Simulation summary

Nd₃Fe₃Sc₂O₁₂ (Ia3̄d) was studied in r2SCAN+U (remark: 4f moments left out), where its maximum local magnetic moment equals 3.78 μ_B, its magnetisation μ0M equals 0.00 T and its energy change from FM to the most stable non-FM ordering equals -14 meV per magnetic atom.

Within DFT-r2SCAN, diiron carbide (Pnnm) (remark: the magnetic order is undecided) is found to have a maximum local magnetic moment of 1.94 μ_B, a magnetisation μ0M of 1.58 T, an absolute spin polarisation at the Fermi level of 68 % and an energy change from FM to the most stable non-FM ordering of 3 meV per magnetic atom. Experimentally, Fe2C (ε) has a saturation moment per atom of 1.15 μB.

Within DFT-r2SCAN, Ni₂Pt (I4₁/amd) is found to have a maximum local magnetic moment of 0.96 μ_B, a magnetisation μ0M of 0.66 T, an absolute spin polarisation at the Fermi level of 80 % and an energy change from FM to the most stable non-FM ordering of 40 meV per magnetic atom.

Within DFT-HSE06, Tb₂CuGe₄O₁₂ (P1̄) (remark: 4f moments left out; the magnetic order is undecided) is found to have a maximum local magnetic moment of 0.78 μ_B, a magnetisation μ0M of 0.00 T and an energy change from FM to the most stable non-FM ordering of 0.0 meV per magnetic atom.

Within DFT-r2SCAN, Al₃₅ZrN₃₆ (P3m1) (remark: the magnetic order is undecided) is found to have a maximum local magnetic moment of 0.27 μ_B and a magnetisation μ0M of 0.02 T.

BaAuGa (P6₃/mmc) was studied in DFT-r2SCAN, where its maximum local magnetic moment equals 0.11 μ_B, its magnetisation μ0M equals 0.00 T, its absolute spin polarisation at the Fermi level equals 0.00 % and its energy change from FM to the most stable non-FM ordering equals -20 meV per magnetic atom.

Within DFT-HSE06, cobalt metatitanate (R3̄) is found to have a maximum local magnetic moment of 2.60 μ_B, a magnetisation μ0M of 0.00 T and an energy change from FM to the most stable non-FM ordering of -3 meV per magnetic atom. Measurements on CoTiO3 (R-3) find an ordered moment of 3.08 μB (for Co, at 1.5 K, by neutron diffraction, on a powder).

Hf₁₅VO₃₂ (P1) was studied in DFT-r2SCAN (remark: the magnetic order is undecided), where its maximum local magnetic moment equals 0.76 μ_B, its magnetisation μ0M equals 0.02 T and its energy change from FM to the most stable non-FM ordering equals 0.0 meV per magnetic atom.

Within DFT-r2SCAN, Eu₂SiN₃ (Cmce) is found to have a maximum local magnetic moment of 6.46 μ_B, a magnetisation μ0M of 1.81 T, an absolute spin polarisation at the Fermi level of 100 % and an energy change from FM to the most stable non-FM ordering of 15 meV per magnetic atom.

Within DFT-r2SCAN, Ca₇GeRu₁₆O₄₈ (P31m) is found to have a maximum local magnetic moment of 1.43 μ_B, a magnetisation μ0M of 0.00 T and an energy change from FM to the most stable non-FM ordering of -141 meV per magnetic atom.

Ba9Ca17PdO27 (P3m1) was studied in DFT-PBEsol (remark: the magnetic order is undecided), where its maximum local magnetic moment equals 1.10 μ_B, its magnetisation μ0M equals 0.03 T and its energy change from FM to the most stable non-FM ordering equals 0.0 meV per magnetic atom.

La₅Te₃ (Pnma) was studied in DFT-r2SCAN (remark: the magnetic order is undecided), where its maximum local magnetic moment equals 0.12 μ_B, its magnetisation μ0M equals 0.04 T and its absolute spin polarisation at the Fermi level equals 7 %.